DFT results

* Ag2HgSnSeS3 [P1]: hybrid DFT (HSE06) computed bandgap energy 1.01 eV
* La3BiS6 [R-3]: HSE06 with spin-orbit coupling computed bandgap energy 2.33 eV
* BaLa2ZnO5 [I4/mcm]: hybrid DFT (HSE06) computed bandgap energy 4.66 eV [experiment: optical gap = 4.7 eV (roughly, from a Tauc plot for an indirect gap, at an unstated temperature, by diffuse reflectance, on a powder)]
* Sr3W2O9 [C2/c]: r2SCANh computed bandgap energy 4.17 eV
* Sc5Al [Cmmm]: DFT (r2SCAN) computed bandgap energy 0.00 eV
* LaAgO2 [R-3m]: hybrid DFT (HSE06) computed bandgap energy 4.23 eV
* Zn2Ta2O7 [C2/m]: hybrid DFT (HSE06) computed bandgap energy 5.20 eV
* zinc-blende AlP [F-43m]: hybrid DFT (HSE06) computed bandgap energy 2.29 eV [experiment: band gap = 2.45 eV (zincblende, 298 K, indirect)]
* Ba15MnHf16O48 [I4mm]: DFT-PBEsol computed bandgap energy 1.66 eV
* CdZn(CO3)2 [R-3]: hybrid DFT (HSE06) computed bandgap energy 5.30 eV
* V16NSe15 [Cm]: hybrid DFT (HSE06) computed bandgap energy 1.33 eV
* SeOF2 [Pca2_1]: DD-r2SCANH with spin-orbit coupling computed bandgap energy 7.65 eV
* Y4Ti3SnO14 [R-3m]: an optimally tuned hybrid with spin-orbit coupling computed bandgap energy 5.16 eV
* orthorhombic Ca2Si: hybrid DFT (HSE06) computed bandgap energy 0.71 eV [experiment: band gap = 0.9 eV (298 K)]
* Cu2CdSiTeS3 [Cm]: hybrid DFT (HSE06) computed bandgap energy 1.73 eV
* CaAl2O4 [P2_1/m]: an optimally tuned hybrid computed bandgap energy 8.42 eV
* RbUBr6 [R-3]: hybrid DFT (HSE06) computed bandgap energy 2.86 eV
* pyrochlore Ca2Nb2O7: DFT (r2SCAN) computed bandgap energy 1.97 eV [experiment: Ca2Nb2O7 (phase not stated): band gap = 4.3 eV (powder)]
* NbPdSi [Pnma]: DFT (LDA) computed bandgap energy 0.00 eV
* Er3O2F5 [Pnma]: hybrid DFT (HSE06) (remark: 4f levels left out) computed bandgap energy 7.56 eV
* Bi3O2Se3 [I4/mmm]: hybrid DFT (HSE06) computed bandgap energy 0.90 eV
* Zn2SnSiAs4 [I-4]: hybrid DFT (HSE06) computed bandgap energy 1.37 eV
* NdAlGe2O7 [P2_1/c]: hybrid DFT (HSE06) (remark: 4f levels left out) computed bandgap energy 5.40 eV
* PrNi4B [P6/mmm]: DFT (r2SCAN) (remark: 4f levels left out) computed bandgap energy 0.00 eV
* CaSO4 [P6222]: hybrid DFT (HSE06) computed bandgap energy 7.60 eV
* wurtzite InP [P6_3mc]: HSE06+D3 computed bandgap energy 1.67 eV [experiment: InP (P63mc): band gap = 1.42 eV (nanostructure, 300 K, photoluminescence)]
* Ge2As2Te5 [P-3m1], start: HSE06: GW (G₀W₀@HSE06) computed bandgap energy 0.52 eV
* ilmenite-type NaNbO3 [R-3]: hybrid DFT (HSE06) computed bandgap energy 5.76 eV [experiment: NaNbO3 (Pbcm): band gap = 3.4 eV (approximate typical value)]
* NaInSi2O6 [C2/c]: DD-r2SCANH with spin-orbit coupling computed bandgap energy 7.72 eV
* BaRh2Ge4S6 [Pbca]: hybrid DFT (HSE06) computed bandgap energy 2.06 eV
* KNa2P3O9 [P-1]: hybrid DFT (HSE06) computed bandgap energy 7.16 eV
* Ruddlesden–Popper Ba3Zr2O7: DD-r2SCANH with spin-orbit coupling computed bandgap energy 5.68 eV